Computed values

[r2SCAN] MgCd3SeTe3(11-20) surface (No. 156), d_slab = 4.5 Å: calculated band gap E_g = 2.78 eV
[PBEsol] TaWMoSi6 (No. 107): elastic constant C33 = 505.4 GPa, elastic constant C44 = 207.6 GPa, ν_H = 0.175, isotropic aggregate V_P = 7.282 km/s, transverse sound velocity v_t of the polycrystalline aggregate = 4.568 km/s, Debye temperature Θ_D from the average sound velocity = 626.5 K
[HSE06] SrHOCl (No. 186): mean atomic volume = 18.8 Å3/atom
[HSE06] SnZnO2 (No. 2): calculated largest E_g near the Fermi energy = 2.494 eV, calculated energy of the lowest unoccupied state relative to the highest occupied state = 2.494 eV
[PBEsol] Sn3PbSi2 (No. 119) (remark: doubtful: it relaxed to a cell whose proportions differ from the given one's by over 8%): mean atomic volume = 30.3 Å3/atom
[PBEsol] FeAlGe(001) surface (No. 129), d_slab = 16.4 Å: work function Φ = 4.19 eV
[r2SCAN+SOC] ordered Mg2.5Zn0.5In (No. 12), neutral indium vacancy, relative to the pure elements, supercell of 32 atoms (remark: doubtful: it includes the strain energy of another functional's geometry): defect formation energy = 0.79 eV
[HSE06+D3(BJ)] H6NC2OCl (No. 11): calculated largest E_g near the Fermi energy = 5.882 eV, calculated energy of the lowest unoccupied state relative to the highest occupied state = 5.882 eV
[PBEsol] YPdAuZn5 (C2/m): density of states within about 0.4 eV of the Fermi energy = 0.369 states/eV per atom
[HSEsol] CdSnO3 (P21/m), (010) surface, 8.1 Å film: calculated smallest valence-to-conduction band gap at the same k-point = 2.244 eV; vs expt.: bulk CdSnO3 (Pnma): band gap = 3.0 eV (powder)
[HSE06] CuNbO3(010) surface (No. 2), d_slab = 13.5 Å: calculated smallest valence-to-conduction band gap at the same k-point = 2.326 eV; vs expt.: bulk CuNbO3 (C2/m): smallest direct gap = 2.09 eV (powder, diffuse reflectance)
[HSE06] Mo2TiSe3Te3 (No. 8) (remark: doubtful: it includes the strain energy of another functional's geometry): ΔH_f = -0.63 eV/atom
[r2SCAN] Ca3Pd8Au (No. 160): density of states within about 0.4 eV of the Fermi energy = 0.522 states/eV per atom
[HSE06] EuFe2P2 (I4/mmm): total magnetic moment per atom = 1.30 μB per atom; vs expt.: net moment = 1.34 μB/atom (roughly, at 2 K, by magnetisation, on a polycrystal)
[HSEsol] Ti2MoAl, slab model of the (110) surface, ca. 14 Å thick, outermost titanium exchanged for tantalum: density of states within about 0.2 eV of the Fermi energy = 0.437 states/eV per atom
[rVV10] TiSnS2Se2 (No. 156), phosphorus substituting for selenium (site 3 of 4), on 1 of 16 sublattice sites: ΔE_sub = 1.27 eV
[r2SCAN+D4] wurtz-stannite Cu2HgSiSe4, tellurium substituting for mercury, on 1 of 4 sublattice sites: total spin magnetic moment of the cell = 1.974 μB, maximum local spin moment = 0.441 μB
[r2SCAN] Hf2ZrN2 (No. 160), neutral hafnium vacancy (site 2 of 2), relative to the pure elements, supercell of 35 atoms: defect formation energy = 3.27 eV
[r2SCAN] rock-salt ScN (No. 225), neutral scandium vacancy, 32-atom supercell (remark: doubtful: a missing or small moment may come from starting with too little spin, or none): density of states within about 0.4 eV of the Fermi energy = 0.255 states/eV per atom
[r2SCAN+rVV10] Ti3Pt2NiGe3(11-20) surface (No. 156), d_slab = 8.2 Å: surface energy per unit area = 2.39 J/m²
[r2SCAN] CaFAt, antimony substituting for calcium in a sheet, on 1 of 8 sublattice sites (remark: doubtful): ionisation energy = 4.93 eV
[PBEsol] Ga2AlSb3 (No. 186), neutral aluminum vacancy, 36-atom supercell: calculated energy of the lowest unoccupied state relative to the highest occupied state = 0.000 eV
[HSE12] HfCu4Zn4(110) surface (No. 139), d_slab = 11.9 Å (remark: doubtful: it includes the strain energy of another functional's geometry): surface energy per unit area = 1.17 J/m²
[HSE06] 6H-BaFeO3 (No. 194), silver substituting for iron (site 1 of 2), on 1 of 6 sublattice sites: density of states within about 0.4 eV of the Fermi energy = 0.002 states/eV per atom, total spin magnetic moment of the cell = 17 μB, maximum local spin moment = 4.094 μB
[SevenNet-0 (machine-learned potential)] Zr8ZnCd3O2 (No. 1) (remark: doubtful: it relaxed to a cell whose proportions differ from the given one's by over 8%): transverse sound velocity v_t of the polycrystalline aggregate = 2.186 km/s, Debye temperature Θ_D from the average sound velocity = 269.4 K
[LDA] Au(100) surface (No. 12), d_slab = 8.9 Å: density of states within about 0.4 eV of the Fermi energy = 0.286 states/eV per atom
[PBEsol] Bi4Ta2O11 (P-1), Zn substituting for Bi (site 3 of 4), 1 in 8: calculated largest E_g near the Fermi energy = 2.401 eV, calculated energy of the lowest unoccupied state relative to the highest occupied state = 0.042 eV
[HSEsol] beta-PbO2 (P42/mnm), (110) surface, 10.6 Å film: ionisation energy = 8.10 eV
[r2SCAN] Sc3Ga3Al2N8 (No. 81), neutral gallium on the scandium site (site 2 of 2), relative to the pure elements, supercell of 32 atoms: defect formation energy = 2.28 eV
[TASK] IrPS3Se (No. 12): m_h* (harmonic average over directions) = 1.079 m₀
[r2SCAN+D3(BJ)-ATM] Sr3GeO5 (I4/mcm), B substituting for Ge, 1 in 4: total spin magnetic moment of the cell = 1 μB, maximum local spin moment = 0.168 μB
[r2SCAN] InGa5Te3Se3, neutral selenium on the tellurium site (site 1 of 3) in a sheet, 36-atom supercell: EA = 3.56 eV